Simulation summary

mercury(I) tellurite [Pma2]
functional: r2SCAN+rVV10
CBM effective mass: 0.64 m_0

Sn$_2$HgDy$_2$ [P4/mbm]
functional: r²SCAN
crystallographic density D$_x$: 9.75 g/cm3
D(E$_F$): 0.358 per eV per atom

Ag$_2$Th [P6/mmm]
functional: GGA-PBEsol
twice the first moment of the Eliashberg function α²F(ω): 28 meV²
logarithmic average phonon frequency ω$_{log}$: 8.2 meV

BiTl$_2$Li [Fm-3m]
functional: r²SCAN
photon-energy span of the hyperbolic band: 0.00 eV
C*$_{ab}$: 6
CIELAB lightness: 83
a* (redness/greenness): -2
color coordinate b*: -5
smallest eigenvalue of the plasma frequency tensor: 2.02 eV

LuSCl [Pbcn]
functional: r2SCAN+rVV10
crystallographic density D$_x$: 4.61 g/cm3
cohesive energy: 5.43 eV per atom

Hg$_3$O [C2/c], temperature: 600, doping: 20
functional: scattering in proportion to the density of states in r2SCAN with spin-orbit coupling
thermopower at 600 K for electron doping of 10²⁰ cm⁻³ in the DOS scattering model: -170 μV K⁻¹
S (p = 10²⁰ cm⁻³, T = 600 K, τ⁻¹ ∝ DOS): 152 μV K⁻¹

BeSc$_2$LiC$_4$ [Immm]
functional: r²SCAN
highest Γ-point phonon frequency without LO–TO splitting: 1425 cm^-1
minimum optical vibrational frequency: 207 cm^-1
RMS phonon frequency: 533 cm^-1

SnBaF5 [I4/mmm, No. 139]
functional: r²SCAN
calculated band-gap energy: 4.56 eV

AcPbO$_2$Cl [Cmcm]
functional: r²SCAN
net magnetic moment μ: 0.00 μ_B/atom

TaNbSn [Cmcm]
functional: PBEsol, Reuss's bound at 300 K
PBEsol Reuss bulk modulus K$_R$ at room temperature: 167.1 GPa

HgTb [Pm-3m]
functional: r²SCAN
ΔE$_f$: -0.60 eV per atom

thallium antimony sulfide [Cm]
functional: r2SCAN+rVV10
average volume per atom: 25.5 Å3/atom
observed: TlSbS2 (P-1): volume 26.66 Å³/atom (diffraction)

Ga$_2$Ni$_6$B [Fm-3m]
functional: r²SCAN
average volume per atom: 10.7 Å3/atom

TaBiOF$_6$ [Cmme]
functional: r²SCAN
crystallographic density D$_x$: 6.21 g/cm3
ΔE vs. competing phases: 68 meV atom⁻¹
cohesive energy: 5.03 eV per atom

triclinic rubidium niobate
functional: the static χ⁽²⁾, static, by perturbation theory
maximum static SHG coefficient for parallel polarizations: 0.00 pm/V
powder-averaged static SHG coefficient: 0.00 pm/V

tantalum dihydride [P6$_3$mc]
functional: r²SCAN
ΔE$_f$: -0.15 eV per atom